Calculated properties

Task: estimate the WC result for K4ZnP2 [C2221].
Answer: E_f -0.41 eV per atom

Q: What does mBJ give for ordered Na₀.₅Li₀.₅YS₂ [Cm]?
A: The harmonic mean of the directional hole effective masses is 0.775 m_e.

Q: What does WC give for ordered AlIn₀.₅Ga₀.₅S₃ [R3]?
A: The electron band mass is 0.13 m_e.

Task: estimate the GFN1-xTB (tight binding) result for B₂NP [P4̄m2].
Answer: lowest optical phonon frequency at Γ (imaginary shown as negative) 387.7 1/cm

Task: estimate the PBE+D2 result for AlYO₃ [R32] (-1% biaxial strain in the (0001) plane).
Answer: calculated E_g 4.40 eV

Task: estimate the PBE+D3(BJ) result for ordered AlP₀.₈As₀.₂ [Imm2] (-1% uniaxial strain along [100]) (remark: doubtful).
Answer: electron band mass 0.33 m_e

Task: estimate the DFT-PBE result for Sn₂AuPd₅ [Amm2] (remark: doubtful: it includes the strain energy of another functional's geometry).
Answer: E_f -0.38 eV per atom

Task: estimate the rev-vdW-DF2 result for hexagonal BN (+0.8% uniaxial strain along [11-20]).
Answer: lowest optical phonon frequency at Γ (imaginary shown as negative) 36.59 1/cm

Task: estimate the SevenNet-l3i5 (machine-learned potential) result for BiTi₂LaO₆ [R32] (+1.6% biaxial strain in the (0001) plane).
Answer: V/N 12.6 Å3/atom

Q: What does PET-OMat-S (machine-learned potential) give for ζ-Fe2N-type W₂C (+0.8% uniaxial strain along [001])?
A: The V/N is 12.7 Å3/atom.

Task: estimate the DFT-PBE result for MnSr₂O₄ [I4/mmm] (+1.6% biaxial strain in the (001) plane) (remark: doubtful).
Answer: electron band mass 0.37 m_e

Q: What does DFT-PBE give for Mo₅Nb₃N₈ [Cm] (+1.6% uniaxial strain along [100])?
A: The V/N is 10.5 Å3/atom.

Q: What does DFT-PBE give for ordered Ta₀.₅Nb₀.₅N [P6̄m2] (-2% uniaxial strain along [0001]) (remark: doubtful)?
A: The average DOS within approximately ±0.2 eV of the Fermi level is 0.081 states/eV per atom.

Task: estimate the DFT-PBE result for TiSi₂O₆ [C2/c].
Answer: lattice parameter a 9.749 Å, cell length b 8.827 Å, c-axis lattice parameter 5.370 Å, density ρ 3.059 g/cc, mean nearest-neighbor separation 1.659 Å and β (conventional cell) 110.0 deg

Q: What does DFT-PBEsol give for cubic LaAlO3 [Pm-3m] (+2% uniaxial strain along [110], other dimensions held)?
A: The electron band mass is 0.52 m_e.

Task: estimate the DFT-PBEsol result for KC [I4₁/acd].
Answer: Hill shear modulus 8.76 GPa, E_VRH 23.17 GPa, elastic tensor component C11 33.18 GPa, elastic tensor component C12 17.23 GPa and elastic tensor component C13 14.07 GPa

Q: What does DFT-PBE give for SnSe₂ [P4₂/mnm]?
A: The V/N is 29.7 Å3/atom.
When SnSe2 (P-3m1) is measured, the volume is 25.74 Å³/atom (diffraction).

Q: What does DFT-PBE give for NbTa₂Hf₃C₆ [C2/m]?
A: The lattice parameter a is 16.72 Å, the cell length b is 3.216 Å, the c-axis lattice parameter is 5.594 Å, the density ρ is 12.43 g/cc, the mean nearest-neighbor separation is 2.259 Å and the β (conventional cell) is 109.4 deg.

Task: estimate the DFT-r2SCAN result for hexagonal Na₃Sb [P6₃/mmc] (at 6 GPa).
Answer: lattice parameter a 5.013 Å, c-axis lattice parameter 8.831 Å, density ρ 3.296 g/cc, mean nearest-neighbor separation 2.896 Å, shortest center-to-vertex distance in the Na coordination polyhedron 2.894 Å and longest Na–X distance (X = first-shell neighbor) 3.268 Å
When Na3Sb (Na3As type, P63/mmc) at ambient pressure is measured, a = 5.366 Å. When Na3Sb (hexagonal, P63/mmc) at ambient pressure is measured, the density is 2.67 g/cm³ (calculated from crystal structure).

Q: What does AM05 give for fluorite-type SrF₂?
A: The V/N is 16.3 Å3/atom.
As measured, SrF2 (Fm-3m) has a volume of 15.54 Å³/atom (diffraction).

Task: estimate the DFT-PBE result for CoSe [Cmcm] (-2% biaxial strain in the (001) plane).
Answer: V/N 14.4 Å3/atom
Experimentally, unstrained CoSe (P63/mmc) has a volume of 15.12 Å³/atom (diffraction).

Task: estimate the DFT-r2SCAN result for ordered In₀.₂₅Ga₀.₂₅Sc₀.₅N [Pm].
Answer: ⟨d⟩ from the Sc site to its 4 NNs 2.094 Å

Task: estimate the DFT-PBEsol result for HfCoSiGe [Pm].
Answer: average DOS within approximately ±0.2 eV of the Fermi level 0.515 states/eV per atom

Task: estimate the PET-OMat-S (machine-learned potential) result for TaTiBa₂O₆ [P4/mmm] (+2% biaxial strain in the (100) plane).
Answer: E(ε) − E(0) 9.820 meV atom⁻¹ and half-trace of the in-plane stress tensor (compression negative) 5.508 GPa

Task: estimate the DFT-PBE result for Mg3Tm3Cr8 [Immm].
Answer: E_f 0.32 eV per atom

Task: estimate the DFT (LDA) result for gamma-TiAl [P4/mmm] (+2.4% biaxial strain in the (100) plane).
Answer: V/N 15.7 Å3/atom

Q: What does DFT-r2SCAN give for ordered Sn₀.₂₅Ge₀.₂₅Si₀.₅O₂ [Cmm2] (-3% biaxial strain in the (001) plane, other dimensions held)?
A: The harmonic mean of the directional hole effective masses is 1.311 m_e, the E(ε) − E(0) is 33.19 meV atom⁻¹ and the half-trace of the in-plane stress tensor (compression negative) is -20.16 GPa.

Task: estimate the DFT-PBEsol result for ZnMg₂O₃ [P3̄m1] (-0.8% biaxial strain in the (0001) plane).
Answer: V/N 9.4 Å3/atom

Q: What does DFT-PBEsol give for ordered Mg₀.₇₅Zn₀.₂₅O [P4/mmm]?
A: The B_0 is 164 GPa.

Q: What does DFT-r2SCAN give for Sr2ScNbO6 [I4/m]?
A: The V/N is 13.2 Å3/atom.

Task: estimate the DFT-PBEsol result for Ni₃PtGe₄ [P4/mmm] (at 15 GPa).
Answer: ΔV/V_0 -7.646 %

Q: What does DFT-PBEsol give for ZrTiPd2Si4 [Pm]?
A: The E_f is -0.59 eV per atom.